We ran PET-OMAD-S+D3(BJ) (machine-learned potential) on Sn3N4 (No. 220) and found that its empirical-model Hv is 3.850 GPa. Experiment gives Sn3N4 (Fd-3m) a nanoindentation hardness of 13 GPa (polycrystal, load 0.003 N, nanoindentation).
We ran PBE on Ga2PAs (No. 26) (uniaxially strained by +1.2% along [010]) and found that its E_strain is 1.077 meV/atom and its uniaxial stress σ (positive in tension) is 1.412 GPa.